MN15-L gives Ti2CoNiSi2 in R3m a density of electronic states g(E) within roughly 0.2 eV on either side of the Fermi level of 0.619 states/eV per atom.
DFT-LDA predicts that Mn2RuGaN in No. 123 has a density of electronic states g(E) within roughly 0.2 eV on either side of the Fermi level of 0.932 states/eV per atom, a spin polarization near the Fermi level of -9.91 % and a highest spin moment of any atom of 1.615 μB.
PET-MAD-S 1.6 (machine-learned potential) predicts that K2PbAs2 in No. 72 has a heat of formation of -0.41 eV atom⁻¹.
DFT (PBEsol) predicts that Hf4AlC3 in No. 194 has a heat of formation of -0.88 eV atom⁻¹.
optPBE-vdW predicts that Bi2S2Te in No. 160 has a heat of formation of -0.41 eV atom⁻¹.
r2SCAN meta-GGA gives delta-VPO5 (+1% [001] uniaxial strain) a unit-cell edge length a of 9.052 Å, a c lattice constant of 8.735 Å, a ρ_calc of 3.005 g/cm³, an average distance from each atom to its closest neighbor of 1.539 Å, a smallest first-neighbour distance of vanadium of 1.561 Å and a longest V–X distance (X = first-shell neighbor) of 1.561 Å. In experiments on unstrained VPO5 (P42/mbc), a = 9.055, c = 8.608 Å (powder X-ray diffraction).
OFR2 predicts that TaCu5 in P-62m has a heat of formation of 0.09 eV atom⁻¹.
r2SCAN meta-GGA predicts that SrAl2As2 in No. 166 has an effective mass of electrons of 0.33 m_e.
HSE06 hybrid DFT gives YAlCO in No. 166 (-1.6% [11-20] uniaxial strain) a computed minimum direct band gap of 1.922 eV.
DFT (PBEsol) predicts that HfPtGe in No. 62 has a bulk modulus B of 193 GPa.
r2SCAN meta-GGA predicts that Pd4Cd3Al in No. 139 has a heat of formation of -0.55 eV atom⁻¹.
BEEF-vdW predicts that Mn3Sn in No. 223 (remark: not the ground state) has a magnetization M of 2.60 μB/atom.
HISS predicts that SC16 GaAs in Pa-3 (+1% uniaxial strain along [110]) has a computed E_gap of 0.29 eV. Experimentally, unstrained GaAs (sphalerite, F-43m) has a band gap of 1.43 eV (at Γ).
PBEsol+DMFT gives L12 PtNi3 in No. 221 (+2% (111) biaxial strain, out-of-plane dimension fixed) a largest long-lived d-shell local moment in the paramagnetic state of 0.351 μB, a max. d-shell μ_inst of 1.059 μB and a mass enhancement m*/m of 2.087.
optB88-vdW predicts that NbZn2Tl in No. 123 has a density of electronic states g(E) within roughly 0.2 eV on either side of the Fermi level of 0.261 states/eV per atom and an average vF of 6.072 10⁵ m/s.
PET-OMat-S (machine-learned potential) gives LaCoGe6 in P4/mmm (remark: doubtful: the cell is unstable against strain in DFT) a Voigt–Reuss–Hill shear modulus of 8.03 GPa, an isotropic Young's modulus in the Voigt–Reuss–Hill (VRH) scheme of 23.26 GPa, a C11 of 89.07 GPa, a C12 of 66.29 GPa, a C13 of 74.10 GPa and a C33 of 78.51 GPa.
MACE-MPA-0 (machine-learned potential) predicts that In6N3P2As in No. 25 (remark: without LO-TO splitting) has a maximum zone-center phonon frequency (no LO-TO splitting) of 343 1/cm.
DFT (PBEsol) gives ZnCd3Ta2Pd18 in I4mm a mean atomic volume of 15.1 A^3/atom.
HSE06 hybrid DFT predicts that scheelite SrWO4 in I41/a (+3% shear strain between [001] and [100]) has a computed E_gap of 5.95 eV.
DD-r2SCANH gives C2H6Zn in P21/c (on the lattice of C2H6Hg) a computed minimum direct band gap of 7.273 eV.
r2SCAN+rVV10 predicts that NaZnI3 in No. 12 has a ρ_calc of 4.434 g/cm³, an average distance from each atom to its closest neighbor of 2.725 Å, a unit-cell edge length a of 13.65 Å, a b-axis lattice constant of 10.76 Å, a c lattice constant of 4.788 Å and a conventional-cell β of 91.27 °.
r2SCAN+D3(BJ) predicts that C28H12F4N4O2S2 in P-1 (at 3 GPa) (remark: doubtful: the cell isn't fully relaxed) has an effective mass of electrons of 1.32 m_e.
HSE06 hybrid DFT gives Mo3Pt5 in No. 25 (under uniaxial strain of +3.6% in the [100] direction, other dimensions fixed) a density of electronic states g(E) within roughly 0.2 eV on either side of the Fermi level of 0.578 states/eV per atom.
TM predicts that SbAs in C2/c (remark: doubtful: it includes the strain energy of another functional's geometry) has a ΔE relative to the Imm2 configuration of 30.33 meV atom⁻¹.
r2SCAN meta-GGA gives α-WO3 in No. 130 (-0.75% [001] uniaxial strain) a strong optical absorption onset E_onset at 10 μm⁻¹ of 2.289 eV, a n at 589 nm of 3.059, a n at 193 nm of 1.131 and an extinction coefficient at 193 nm of 1.137. As measured, unstrained WO3 (P21/c) has a refractive index of 2.3.
DFT (PBEsol) gives Al in No. 166 a mean atomic volume of 16.3 A^3/atom. In the lab, Al (Fm-3m) shows a volume of 16.60 Å³/atom (diffraction).
PET-OMAD-S (machine-learned potential) predicts that BaYPd4 in No. 216 has a bulk modulus B of 103 GPa.
r2SCAN meta-GGA gives Mn2Fe3Al3 in No. 47 a density of electronic states g(E) within roughly 0.2 eV on either side of the Fermi level of 0.501 states/eV per atom, a spin polarization near the Fermi level of -30.48 % and a highest spin moment of any atom of 3.035 μB.
DFT-LDA predicts that ordered Cd0.2Zn0.8O in No. 71 has a mean atomic volume of 10.0 A^3/atom.
DFT (PBEsol) gives cotunnite (PbCl2) in No. 62 (+0.75% shear, axes [010] and [100]) a hole effective mass (harmonic mean over directions) of 1.655 m_e, an E_strain of 0.100 meV atom⁻¹ and a shear stress of 0.166 GPa.
HSE06 hybrid DFT gives Sc4GaSeS2 in P2/m a computed E_gap of 0.00 eV.
HSE06 hybrid DFT gives Ca4SbS2Cl in No. 139 a computed E_gap of 2.02 eV.